| compound | symmetry | system | theory | computed band gap [eV] | measured |
|---|---|---|---|---|---|
| Ba7 O2 Y3 | #65 | at the lattice parameters of Ba7In3O2 | hybrid DFT (HSE06) | 0.00 | - |
| Mg2 Pb2 Se5 Sn1 | #107 | - | hybrid DFT (HSE06) | 1.01 | - |
| C10H4Cl5NO2S | P-1 | - | HSE06+D3(BJ) | 3.30 | - |
| O6 S2 Ti1 | #164 | - | r2SCAN+D3(BJ) | 2.31 | - |
| Au1 Na1 O2 | #63 | - | DFT-PBEsol | 1.04 | - |
| Mo1 P2 | #36 | at 9 GPa | hybrid DFT (HSE06) | 0.00 | Mo1 P2 (orthorhombic Cmc21) at ambient pressure: band gap 0 eV (metallic, no gap) |
| Ge1 Se1 Sn1 Te1 | #160 | +1% (10-10) biaxial strain | hybrid DFT (HSE06) | 0.54 | - |
| thiospinel NiRh2S4 | - | - | DFT (r2SCAN) | 0.00 | - |
| Cd5 S1 Se1 Te3 | #8 | - | PBE0 | 1.81 | - |
| NbRu5RhAl5 | I-4m2 | - | DFT (r2SCAN) | 0.00 | - |
| As1 Ga1 In5 P5 | #156 | - | hybrid DFT (HSE06) | 0.95 | - |
| Mg3 Pb2 S4 Se2 Zn1 | #1 | - | evGW0@r2SCAN | 2.80 | - |